| formula | space group | system | theory | volume [Å³/atom] | measured |
|---|---|---|---|---|---|
| Ge3Te4 | R-3m | - | rVV10 | 29.3 | - |
| LaEuPo2 | P4/mmm | - | TM | 35.4 | - |
| ZrPd | Cmcm | - | r²SCAN | 19.0 | - |
| CaGe | Cmcm | +3% biaxial strain in the (001) plane | r²SCAN | 25.8 | - |
| OsB2 | P6_3/mmc | - | PET-OMAD-S (machine-learned potential) | 8.9 | OsB2 (Pmmn): volume 9.18 Å³/atom (diffraction) |
| Pb2Se3 | R-3m | - | r2SCAN+rVV10 | 27.4 | - |
| Cu2MoBr6 | R-3 | -2.4% biaxial strain in the (0001) plane | HSE06+D3(BJ) | 23.6 | - |
| ordered Ga0.25Al0.25In0.5P0.25As0.75 | Pmm2 | - | AM05 | 24.8 | - |
| Ca2LaNbO6 | R3 | at p = 16 GPa | r²SCAN | 12.8 | - |
| GaBr2I | C2/m | at p = 2 GPa | r2SCAN+D3(BJ) | 32.5 | - |
| Si2CN4 | Aea2 | -0.5% biaxial strain in the (001) plane | SevenNet-0+D3(BJ) (machine-learned potential) | 13.2 | - |
| TiAuZn4 | P6/mmm | - | r2SCAN+SOC | 14.9 | - |
| AgCuCdSnSeS3 | P1 | -1.5% biaxial strain in the (010) plane | PBEsol | 22.7 | - |
| ScTiNO2 | I212121 | - | HISS | 10.6 | - |
| CaAgIn2 | R3m | - | HSE06 | 26.8 | - |
| ScGa | P21/m | - | r2SCAN+D3(BJ)-ATM | 19.7 | ScGa (Cmcm): volume 19.98 Å³/atom (diffraction) |